Computed values

formula  symmetry  case  functional  remark  result  experimental value
rock-salt SrO  Fm-3m, cubic  -  LDA  -  polycrystalline Poisson's ratio ν (Hill average) 0.246; polycrystalline longitudinal elastic wave velocity v$_l$ 5.997 km s⁻¹; v$_t$ (polycrystal) 3.482 km s⁻¹; θ$_D$ from elastic constants 454.1 K  Poisson's ratio = 0.212 (rock salt, single crystal, 300 K, Hill average from single-crystal constants, ultrasonic pulse), longitudinal speed of sound = 5.817 km/s (rock salt, single crystal, 298 K, Hill average from single-crystal constants, ultrasonic pulse), transverse speed of sound = 3.435 km/s (rock salt, single crystal, 298 K, Hill average from single-crystal constants, ultrasonic pulse), Debye temperature = 438.1 K (rock salt, 298 K, from elastic constants, Hill average of single-crystal elastic constants, ultrasonic pulse)
ordered Sc$_{0.5}$In$_{0.5}$N  P4/nmm, tetragonal  -  MACE-MPA-0 (machine-learned potential)  without LO-TO splitting  top zone-centre optical mode 589 cm^-1  -
cubic perovskite CsCaF3  Pm-3m  -  PET-OMAD-S (machine-learned potential)  -  mean atomic volume 18.1 Å^3/atom  -
Cr$_3$Mo  Fm-3m, cubic  -  PBE  doubtful: it includes the strain energy of another functional's geometry  formation enthalpy 0.13 eV/atom  -
antifluorite Mg$_2$Sn  -  at 2 GPa  PBEsol  -  lowest zone-center optical phonon frequency (negative if imaginary) 205.2 cm^-1  -
Li$_2$CuAs  P6$_3$/mmc, hexagonal  lattice fixed to that of Li$_2$CuP  PBEsol  -  average distance from each atom to its closest neighbor 2.428 Å; average As-site bond length (11 nearest neighbors) 2.525 Å  -
α-Mg  -  -  PBEsol  -  cell parameter a 3.176 Å; c lattice constant 5.144 Å; mass density 1.796 g/cm^3; average distance from each atom to its closest neighbor 3.159 Å; mean bond length at the Mg site for 12-fold coordination 3.167 Å  a = 3.209, c = 5.21 Å (298 K, phase in as-cast Y-containing Mg-Ni-Cu alloy, XRD Rietveld refinement), density = 1.74 g/cm³ (hex)
Rb$_2$Te  Fm-3m, cubic  lattice fixed to that of Rb$_2$Se  HSE06  -  calculated electronic band gap 2.99 eV  unstrained Rb2Te (phase not stated): band gap = 3.3 eV
NaCl-type BaTe  -  [001] axis strained uniaxially by +0.75%  PET-MAD-S 1.6 (machine-learned potential)  -  average κ$_L$ at 300 K 7.530 W/mK; lattice contribution to the thermal conductivity normal to the c axis at 300 K 7.805 W/mK; lattice thermal conductivity parallel to c (300 K) 6.979 W/mK; mean phonon thermal conductivity κ$_{ph}$ at 300 K, excluding phonon-isotope scattering 7.729 W/mK  -
cubic AlP  -  (110) plane strained biaxially by -1.6%  PET-OMAD-S (machine-learned potential)  without LO-TO splitting  top zone-centre optical mode 446 cm^-1  unstrained AlP (zincblende, F-43m): zone-centre TO phonon = 54.62 meV (300 K)
InAlN2  P3m1  +1.6% biaxial strain in the (0001) plane  r²SCAN  -  E(ε) − E(0) 6.535 meV per atom; average in-plane stress (σ$_{xx}$ + σ$_{yy}$)/2 (tensile > 0) 5.019 GPa  -
2H-ZnS  -  [0001] axis strained uniaxially by -3%  PET-OMat-S (machine-learned potential)  -  mean atomic volume 19.9 Å^3/atom  unstrained ZnS (P63mc): volume = 19.81 Å³/atom (diffraction)
GaInAs2  I-42d  -  HSE03  -  calculated electronic band gap 0.69 eV  Ga0.5In0.5As (alloy, F-43m): band gap = 0.72 eV (polycrystal, 300 K, direct, n = 5e16 to 2.5e18 cm-3, photoconductivity)
tetragonal GeO$_2$  -  (001) plane strained biaxially by -0.75%  PBEsol  -  calculated electronic band gap 1.65 eV  unstrained GeO2 (rutile, P42/mnm): band gap = 4.68 eV (10 K, optical absorption)
3C-SiC  -  uniaxial [110] strain of -2.4%, laterally clamped  PBE0  -  calculated direct band gap 6.449 eV  unstrained SiC (cubic, F-43m): smallest direct gap = 6.0 eV (300 K)
γ-MoC  -  at 5 GPa  PBEsol  -  elastic constant C$_{13}$ 195.5 GPa; elastic constant C$_{33}$ 932.6 GPa; elastic constant C$_{44}$ 286.7 GPa; polycrystalline Poisson's ratio ν (Hill average) 0.225; polycrystalline longitudinal elastic wave velocity v$_l$ 9.153 km s⁻¹; v$_t$ (polycrystal) 5.453 km s⁻¹  MoC (hexagonal) at ambient pressure: Poisson's ratio = 0.204